DFT results

SevenNet-l3i5 (machine-learned potential) gives AlBAs2 in R3m (on the lattice of GaBAs2) a lowest ω_opt(Γ) (< 0 if imaginary) of 89.84 cm^-1.
PBE+D3(BJ) predicts that hexagonal ordered WS0.5Se1.5 in P-6m2, #187 (P-6m2 site ordering, fraction of unlike pairs = 20%) has a total-energy difference E − E(ordered P3m1) of 0.989 meV atom⁻¹.
PBE predicts that rhombohedral ordered In0.8Al0.2P in R3m, #160 (-1% (0001) biaxial strain) has a total energy per atom referenced to zero strain of 2.341 meV atom⁻¹ and an average of the two in-plane principal stresses (tension taken as positive) of -1.415 GPa.
PBEsol gives rhombohedral K2CaC2O6 in R-3m, #166 (-3% biaxial strain parallel to (10-10), zero out-of-plane strain) a total energy per atom referenced to zero strain of 11.04 meV atom⁻¹ and an average of the two in-plane principal stresses (tension taken as positive) of -4.241 GPa.
r2SCAN gives vacancy-ordered double perovskite Cs2PdCl6 (constrained to the Cs2PdBr6 lattice) a lowest ω_opt(Γ) (< 0 if imaginary) of 39.26 cm^-1.
r2SCAN gives orthorhombic FeSb in Cmcm, #63 (-2.4% (001) biaxial strain) a DOS near EF (about ±0.4 eV) of 0.675 states/eV per atom and a maximum local spin moment of 2.029 Bohr magnetons.
PBEsol gives tetragonal MnFePd6 in P4/mmm, #123 a volume per atom of 14.1 Å3/atom.
PBEsol predicts that CoMn in R-3m (remark: doubtful) has a DOS near EF (about ±0.2 eV) of 1.675 states/eV per atom and a Fermi-surface average of vF of 3.140 10⁵ m/s.
PBEsol+D3(BJ) predicts that monoclinic ordered Ga0.5Al0.5P in Cm, #8 (uniaxially strained by +1.2% along [010]) (remark: doubtful) has a CBM effective mass of 0.33 m_e.
LDA predicts that NaCl-type ZnS has a volume per atom of 15.6 Å3/atom. As measured, ZnS (16-layer polytype, P63mc) has a volume of 19.78 Å³/atom (diffraction).
SevenNet-0 (machine-learned potential) gives La3Ru4Fe4B6 in Fmm2 a volume per atom of 13.2 Å3/atom.
LDA gives rutile-type ZrO2 in P4_2/mnm, #136 (remark: doubtful: it includes the strain energy of another functional's geometry) a total energy with respect to the C2/m structure of -36.66 meV atom⁻¹.
MACE-MPA-0 (machine-learned potential) predicts that tetragonal KFe2Sb2 in I4/mmm, #139 has a lowest ω_opt(Γ) (< 0 if imaginary) of 72.31 cm^-1.
PBEsol predicts that orthorhombic TiSi2O6 in C222, #21 has a formation energy per atom of -2.83 eV atom⁻¹.
r2SCAN predicts that In6Se7 in P21/m (-1.6% uniaxial strain along [010]) has a volume per atom of 26.3 Å3/atom. Experiment gives unstrained In6Se7 (P21) a volume of 25.55 Å³/atom (diffraction).
rev-vdW-DF2 predicts that trigonal GeSi5C5Sn in P3m1, #156 has a formation energy per atom of -0.10 eV atom⁻¹.
rev-vdW-DF2 predicts that monoclinic Ti2Sn2S5Se3 in Pm, #6 has a volume per atom of 22.3 Å3/atom.
PBE predicts that orthorhombic CoCu3Al3 in Imm2, #44 has a DOS near EF (about ±0.2 eV) of 0.390 states/eV per atom.
PBE gives MgCuPBr in P4/mmm (on the lattice of MgCuAsBr) a DOS near EF (about ±0.2 eV) of 0.674 states/eV per atom and a Fermi-surface average of vF of 3.896 10⁵ m/s.
PBEsol gives orthorhombic ordered CrSe0.5Te0.5 in Pmn2_1, #31 (+2.4% uniaxial deformation along [100], cell otherwise fixed) a mean distance to the closest neighbouring atom of 2.650 Å, a shortest Se–X distance (X in the first shell) of 2.609 Å and a maximum distance from Se to its first-shell neighbors of 2.627 Å.
r2SCAN predicts that hcp Hf in P63/mmc has a volume per atom of 22.3 Å3/atom. Experimentally, Hf (P63/mmc) has a volume of 22.35 Å³/atom (diffraction).
HSE06@PBE gives CsHClF in Ima2 a calculated energy band gap of 6.64 eV.
PET-OMAD-S (machine-learned potential) predicts that orthorhombic InSe in Pnnm, #58 has a Hill shear modulus of 17.54 GPa, an isotropic Young's modulus in the Voigt–Reuss–Hill (VRH) scheme of 44.05 GPa, a largest normal-mode wavenumber at the simulation cell's Brillouin-zone center of 219.4 cm^-1, a Poisson's ratio (Hill) of 0.256, a polycrystalline longitudinal elastic wave velocity vl of 2.916 km s⁻¹ and a speed of sound (shear waves, polycrystal) of 1.670 km s⁻¹.
PBEsol predicts that monoclinic Cd4SiS6 in Cc, #9 has a CBM effective mass of 0.18 m_e.
PET-OMat-S (machine-learned potential) predicts that monoclinic Ag3Co3Sn2 in Pm, #6 has a formation energy per atom of 0.24 eV atom⁻¹.
optB88-vdW predicts that B2 TiRh (remark: doubtful: the cell is unstable against strain in DFT) has a stiffness matrix element C11 of 147.1 GPa, a stiffness matrix element C12 of 216.2 GPa and a stiffness matrix element C44 of 55.51 GPa.
PBE predicts that hexagonal GaSn in P6_3/mmc, #194 has a lowest ω_opt(Γ) (< 0 if imaginary) of 83.12 cm^-1.
HSE06@PBE predicts that cubic ordered Ge2.5Si0.5N4 in F-43m, #216 (uniaxially strained by +3% along [111]) has a calculated min. direct gap of 2.965 eV.
GFN1-xTB (tight binding) predicts that rutile TiO2 (+1.5% biaxial strain parallel to (001), zero out-of-plane strain) has a total energy per atom referenced to zero strain of 3.642 meV atom⁻¹ and an average of the two in-plane principal stresses (tension taken as positive) of 4.010 GPa.
SevenNet-l3i5 (machine-learned potential) gives In2Al2AsSb3 in Pmm2 a formation energy per atom of -0.19 eV atom⁻¹.
PBEsol gives ScNbO4 in Cmmm an orientationally averaged effective hole mass (harmonic average) of 2.062 m_e.
MACE-MPA-0 (machine-learned potential) gives trigonal Ag3IBr2 in P-3m1, #164 a formation energy per atom of -0.40 eV atom⁻¹.